compound	symmetry	case	measured	functional	calculated band-gap energy [eV]
Cs2GeF6	Fm-3m	-	-	PBE0@PBE	9.08
α-Zr	P63/mmc	(0001) surface, 7.7 Å film	bulk Zr (hexagonal, P63/mmc): band gap 0 eV (a metal, no gap)	WC	0.00
copper manganese tin sulfide	Fmm2	-	Cu2MnSnS4 (stannite, I-42m): band gap 1.59 eV (direct)	DFT (PBE)	0.00
calcium plumbate	Pbam	(010) slab, t_film = 9.9 Å	Ca2PbO4 (Pbam): optical gap 2.94 eV (from a Tauc plot, at an unstated temperature, by diffuse reflectance, on a powder)	HSE06@PBE	2.78
CdBiO2Br	P21/m	(010) slab, t_film = 4.2 Å	CdBiO2Br (alloy, I4/mmm): band gap 2.76 eV (nanostructure, diffuse reflectance)	PBE+D3(BJ)	3.06
ordered Mg0.2Cd0.2Zn0.6Se	R3m	-	-	hybrid DFT (HSE06)	2.09
TaW2	Fmmm	(001) slab, t_film = 20.2 Å	-	DFT (LDA)	0.00
ScBC	-	(11-20) film, about 7 Å thick, with Y for the outermost Sc	-	hybrid DFT (HSE06)	0.00
Si3HfO8	Pmmm	-	-	PBE0@PBE	4.40
ordered InTe0.5Se0.5	P3m1	atomically thin sheet, thickness of 3 layers	-	r2SCAN+D3(BJ)	1.00
zinc-blende gallium nitride	F-43m	(110) slab, t_film = 7.9 Å	bulk GaN (zincblende, F-43m): band gap 3.3 eV (0 K)	DFT (PBEsol)	1.54
Hf2ZrS2Se4	Cm	sheet, 1 layer	-	r2SCAN+D3(BJ)	1.08